First-principles data

tetragonal BaNi2As2 [I4/mmm], +3% uniaxial strain parallel to [001]; MACE-MPA-0 (machine-learned potential); cell volume per atom 20.4 Å³/atom
LaBiFe2O6 [R32], 2.5 GPa; PBEsol; cell volume per atom 11.0 Å³/atom
MnFeNi6 [Fm-3m]; AM05; DOS near EF (about ±0.2 eV) 0.822 states/eV per atom; spin polarization near EF -26.94 %; maximum atom-resolved spin moment 3.138 μB
NaBeSb [P6_3/mmc], -0.8% biaxial strain parallel to (0001); r2SCAN; cell volume per atom 22.8 Å³/atom; vs experiment: unstrained NaBeSb (P63/mmc): volume = 23.10 Å³/atom (diffraction)
LaLuTa2O8 [C2], +1% biaxial strain in the (001) plane; PBE; cell volume per atom 13.2 Å³/atom
TaNbV2O10 [Pm]; GLLB-SC; hole effective mass (harmonic mean over directions) 4.768 m₀
Sr2CaO3 [P-3m1], +1.2% biaxial strain parallel to (0001); PBE; computed smallest direct gap 3.519 eV
Ga8Te4Se3S [P3m1]; HSE06@PBE; computed smallest direct gap 0.773 eV